Compound & Symmetry & System & Theory & Result & experiment \\
\hline
RbPdPb & #11 & - & DFT (PBEsol) & volume 32.2 Å³ per atom & - \\
HfNbSb & #62 & - & r2SCAN, from the Fermi surface & average plasma frequency 3.13 eV & - \\
BaSiH6 & R-3m & temperature: 600, doping: 21 & r2SCAN meta-GGA & doping-optimised n-type power factor along the most favourable axis at 600 K for a 10 fs scattering time 10.2 μW/(cm K²); hole transport effective mass at 600 K and a carrier density of 10²¹ cm⁻³ 1.21 m0; Fermi surface complexity factor at a hole concentration of 10²¹ cm⁻³ and 600 K 2.5; maximum p-type power factor along the best axis at 600 K (τ = 10 fs) 35.0 μW/(cm K²) & - \\
KGeBrF2 & P21/m & - & r2SCAN+rVV10 & ΔHf -2.15 eV atom⁻¹ & - \\
CuBe & #221 & - & r2SCAN+rVV10 & net spin moment 0.00 μB/atom & - \\
As4Te5I2 & #166 & - & r2SCAN+D4 & net spin moment 0.00 μB/atom & - \\
SrAg2 & #74 & - & r2SCAN meta-GGA & volumetric mass density 6.58 g/cm^3; decomposition energy ΔEd (compound minus competing phases) -43 meV atom⁻¹; cohesive energy Ec 2.80 eV atom⁻¹; total density of states (TDOS) at EF 0.35 per eV per atom & - \\
YBiTe6 & Amm2 & - & r2SCAN+rVV10, from the optical spectrum & Drude plasma frequency 6.16 eV & - \\
Ge2Sb2Se5 & #164 & - & optB86b-vdW & volume 25.6 Å³ per atom & - \\
CrSeI & #131 & transition: Curie & r2SCAN fit to orders, Monte Carlo & TC (energy-mapping method) 168 K & - \\
In2Ga4O9 & #165 & - & r2SCAN meta-GGA & volume 10.6 Å³ per atom & - \\
Ruddlesden–Popper Li2SrTa2O7 & #139 & - & HSE06 hybrid DFT & calculated smallest valence-to-conduction band separation at the same k-point 4.20 eV; volumetric mass density 6.72 g/cm^3; decomposition energy ΔEd (compound minus competing phases) -1 meV atom⁻¹ & Li2SrTa2O7 (Cmcm): optical gap 3.9 eV (roughly, at an unstated temperature, by diffuse reflectance, on a powder) \\
CsRb3AuSb & #63 & - & r2SCAN meta-GGA & volumetric mass density 4.60 g/cm^3; decomposition energy ΔEd (compound minus competing phases) 41 meV atom⁻¹; cohesive energy Ec 1.90 eV atom⁻¹ & - \\
Ra2PbO4 & I4/mmm & - & HSE06 hybrid DFT & net spin moment 0.00 μB/atom & - \\
Ni2Al2Ge & #164 & - & r2SCAN meta-GGA & volumetric mass density 6.00 g/cm^3; decomposition energy ΔEd (compound minus competing phases) 73 meV atom⁻¹; cohesive energy Ec 4.54 eV atom⁻¹; total density of states (TDOS) at EF 0.24 per eV per atom & - \\
CsNaSe & #129 & - & DD-r2SCANH with spin-orbit coupling & smallest vertical gap relative to the band gap Eg, both from DD-r2SCANH 0.13 eV & - \\
irarsite (IrAsS) & #198 & temperature: 300 & DFT (PBEsol) & lattice thermal conductivity along the most conductive direction at 300 K from the Boltzmann transport equation with PBEsol 39.92 W/mK; phonon thermal conductivity κph in the direction where it is lowest, from the Boltzmann equation with the PBEsol functional at 300 K 39.92 W/mK; lattice thermal conductivity anisotropy κ_max/κ_min at 300 K (PBEsol, BTE) 1.00; directionally averaged isotopically pure lattice thermal conductivity κ_lat at 300 K from the Boltzmann transport equation with the PBEsol functional 40.40 W/mK; average fractional linewidth Γ/ω at T = 300 K from the phonon BTE with PBEsol force constants 0.2 %; Λ50 (PBEsol phonon BTE, 300 K) 203.1 nm & - \\
Ba3SbN & #160 & - & r2SCAN+rVV10 & net spin moment 0.00 μB/atom & - \\
ReBe4Si & #216 & - & DFT (PBEsol) & ρel-ph (T = 300 K, lowest-resistivity direction) 23.43 μΩ-cm; electrical resistivity anisotropy ratio (max/min) 1.00; electron-phonon resistivity at 77 K in the Ziman approximation 2.06 μΩ-cm; temperature coefficient of the phonon-limited resistivity at 300 K 0.46 % per K; Drude relaxation time at 300 K 8.7 fs; DFT-PBEsol intraband plasma frequency 4.90 eV & - \\
BaPb2As2 & #166 & - & r2SCAN+rVV10 & net spin moment 0.00 μB/atom & - \\
LaZnAsO & R-3m & - & r2SCAN meta-GGA & modulus of rigidity 48 GPa; Young's modulus (Y) 122 GPa & - \\
Ba2CdBr6 & #189 & - & r2SCAN+rVV10 & net spin moment 0.00 μB/atom & - \\
Cs2TlAsI6 & C2/m & - & r2SCAN+rVV10 & volumetric mass density 4.89 g/cm^3; cohesive energy Ec 2.51 eV atom⁻¹ & - \\
NaZr2TiN4 & #65 & - & r2SCAN meta-GGA & volume 11.4 Å³ per atom & - \\